First-principles data

[r²SCAN] TiDyO₃Cl in C2/m: formation energy = -3.42 eV per atom
[r²SCAN] RuTa (112) in P4/mmm: surface energy = 2.45 J/m²
[the study of doping limits (r2SCAN, against HSE06's band edges)] Ta₂O₅ (tantalum pentoxide) in Pmmn: n-type doping limit below the conduction-band bottom = -0.06 eV, p-type doping limit above the valence-band top = 1.30 eV
[LDA] Hf₆GaN₃ (101̄) in P2₁/m: surface energy = 2.14 J/m²
[r²SCAN] Zr₂NiN₂ (001) in I4/mmm, no spin: surface energy = 1.49 J/m²
[r²SCAN] Ag16Cu8RhP7Se32 in P1: shear modulus = 13 GPa, Young's modulus = 35 GPa
[r²SCAN] Pd₇Ta in C2/m: density = 12.75 g/cm³, energy above competing phases = 25 meV/atom, cohesive energy = 4.90 eV/atom, states at Fermi level = 0.54 per eV per atom
[r2SCAN+rVV10] Zr₃Ba₄O₁₀ in I4/mmm: bulk modulus = 143 GPa
[r2SCAN+rVV10] Zr2Ir in I4/mcm: net magnetic moment = 0.00 μB per atom
[r²SCAN] Ti₃C₂Sb in P6₃/mmc: volume = 13.2 Å³ per atom
[the study of a defect in DD-RSH-CAM (with r2SCAN+rVV10's lattice and size correction)] ordered Hg₀.₂₅Zn₀.₇₅Te in Pmn2₁, Auᵢ defect: defect's donor level by DD-RSH-CAM, below the conduction-band bottom = 0.42 eV, defect's acceptor level by DD-RSH-CAM, above the valence-band top = 1.74 eV, defect's deepest level by DD-RSH-CAM, from the nearer band edge = 0.42 eV
[r²SCAN] Ir₃Mo (202̄1) in P6₃/mmc: surface energy = 3.09 J/m²
[r²SCAN] Mo₄N₃ in Imm2: elongation of the equilibrium shape = 1.05, flatness of the equilibrium shape = 1.01, share of the equilibrium shape on its main form of face = 29.4 %, mean surface energy of the equilibrium shape = 2.47 J/m², formation energy of a 5 nm particle = -0.252 eV per atom, sphericity of the equilibrium shape = 0.95
[r²SCAN] Na₂KBN₂ in I4/mmm: shear modulus = 9 GPa, Young's modulus = 27 GPa
[r2SCAN+rVV10] ZnAgTb₂ in P4/mmm, V(Zn)× defect (remark: 4f moments left out): change of the net moment by a vacancy = 0.00 μB
[derived from HSE06, and from the study of doping limits (r2SCAN, against HSE06's band edges)] Ag2ZnSiTe4 in I-4: span between the two doping limits = 0.81 eV
[r²SCAN] Al₂CoMn (110) in P4/mmm: surface energy = 1.98 J/m²
[r²SCAN] Pd3Te8 in R-3: density = 7.89 g/cm³, energy above competing phases = 42 meV/atom, cohesive energy = 3.00 eV/atom, states at Fermi level = 0.48 per eV per atom
[r2SCAN, quasi-harmonic to first order] scheelite strontium tungstate: mean linear thermal expansion at 300 K by r2SCAN = 12.0 10⁻⁶/K, mean linear thermal expansion from 300 to 1000 K by r2SCAN = 13.0 10⁻⁶/K, mean Grüneisen parameter at 300 K by r2SCAN = 1.19, thermal pressure coefficient at 300 K by r2SCAN = 2.56 MPa/K [expt.: linear thermal expansion coefficient 5.86 10⁻⁶/K (in the basal plane, 303 K, quoted from Deshpande and Suryanarayana)]
[r2SCAN+rVV10] RuCd₃Hg₈Te₁₂ (111) in P1: surface energy = 0.35 J/m²
[r2SCAN+rVV10] ZnYRbS₃ in Cmcm: formation energy = -1.77 eV per atom
[r²SCAN] AlW₂ (112̄0) in P3̄m1 (remark: on (11−20), next to W, at a higher saddle than the lowest, with the bond at 1.85 Å): transition-state energy for splitting N2 in r2SCAN = -0.646 eV
[r²SCAN] Ga₂CuPd₆ (001) in P4₂/mnm: surface energy = 1.53 J/m²
[r²SCAN] NbTl₃Se₄ in I4̄3m: shear modulus = 7 GPa, Young's modulus = 18 GPa
[r²SCAN] ordered Mg₀.₇₅Zn₀.₂₅S in P4̄3m: binding energy of a hydrogen-like donor = 87.9 meV, orbital radius of a hydrogen-like donor = 12.0 Å, static permittivity that screens a point charge = 6.8
[r2SCAN+rVV10] Hg₁₂Mg₃CuS₁₆ in I4̄3m: formation energy = -0.45 eV per atom
[r²SCAN] CsLu2Cu3Se5 in Cmcm, (150) surface: surface energy = 0.36 J/m²
[r²SCAN] Al₂Mn₃Ge in P4/mmm: density = 5.70 g/cm³, energy above competing phases = 62 meV/atom, cohesive energy = 3.66 eV/atom, states at Fermi level = 0.44 per eV per atom
[r²SCAN] OsFe₇ (100) in Im3̄m: surface energy = 2.60 J/m²
[r²SCAN] Sr8Pd23AuO32 in I-4m2: density = 7.98 g/cm³, energy above competing phases = 9 meV/atom, cohesive energy = 4.46 eV/atom, states at Fermi level = 0.15 per eV per atom
[r²SCAN] AgY₂S in R3̄m: formation energy = -1.21 eV per atom
[HSE] Ba3V2O8 in R-3m: computed least direct gap = 5.55 eV, computed band gap with spin-orbit coupling = 5.37 eV [expt.: band gap 3.57 eV (powder, UV-vis diffuse reflectance), band gap 3.8 eV (powder, diffuse reflectance)]